Calculated properties

Cd₃Hg₂MgS₃Te₃ (P31m) by r²SCAN -> average electron effective mass 0.10 m_0
hexagonal magnesium boron nitride, -1.5% uniaxial strain along [1-100] by mBEEF -> volume per atom 12.2 Å^3/atom; vs measured: unstrained Mg3BN3 (P63/mmc): volume = 12.46 Å³/atom (diffraction)
AlNbO4 (I-4m2), started as Imm2 by r²SCAN -> ΔE_f -3.00 eV per atom
Al₂CO (aluminum monoxycarbide) (P4̄m2), +3% biaxial strain in the (001) plane by PBEsol -> total energy per atom referenced to zero strain 12.75 meV atom⁻¹, avg. in-plane stress (+ = tension) 6.153 GPa
BiBa₂I (R3̄m) by HSE06 -> average electron effective mass 0.39 m_0
Ni₃Zr₈Ge (P422), on the lattice of Zr8Si3Ge by r²SCAN -> frequency of the lowest Γ-point optical mode (negative values denote imaginary frequencies) 61.55 1/cm
LiNaSeO₄ (I4̄) by PBEsol -> G_H 10.62 GPa, isotropic Young's modulus in the Voigt–Reuss–Hill (VRH) scheme 28.70 GPa, elastic constant C11 50.24 GPa, elastic constant C12 26.35 GPa, elastic constant C13 26.90 GPa
ordered Mg₀.₅Zn₀.₅Hf₁.₅Zr₀.₅ (I4/mmm) by PBEsol -> volume per atom 20.6 Å^3/atom
GaPd₂AlSr (I4̄m2), on the lattice of SrMgPd2Ga by WC -> calculated E_gap 0.00 eV
TeOF₂ (P1) by optB86b-vdW (remark: doubtful: it relaxed to a cell whose proportions differ from the given one's by over 8%) -> volume per atom 14.9 Å^3/atom; vs measured: TeOF2 (P21): volume = 15.07 Å³/atom (diffraction)
Li2O (Fm-3m), +2.4% biaxial strain in the (110) plane by r2SCAN-L -> volume per atom 8.2 Å^3/atom; vs measured: unstrained Li2O (Fm-3m): volume = 8.26 Å³/atom (diffraction)
L10 IrNb by HSE12s -> frequency of the lowest Γ-point optical mode (negative values denote imaginary frequencies) 151.1 1/cm
ordered MoS₀.₅SeTe₀.₅ (Pm), +2% biaxial strain in the (001) plane, other dimensions held by HSE06+D3 (remark: without LO-TO splitting) -> highest-frequency Γ mode without LO–TO splitting 411 1/cm
beta-NaS (P63/mmc) by PBEsol -> maximum phonon frequency at Γ (simulation cell) 441.3 1/cm
ordered In₀.₂Ga₀.₈Sb₀.₆As₀.₄ (R3m) by r²SCAN -> density ρ 5.460 g cm⁻³, average nearest-neighbor distance 2.579 Å, a 4.270 Å, cell length c 52.51 Å, avg. NN distance at the Sb site (4 neighbors) 2.664 Å
CuLaZn₂ (F4̄3m) by LDA -> density of states within about 0.2 eV of the Fermi energy 0.382 states/eV per atom, mean Fermi speed 4.955 10⁵ m/s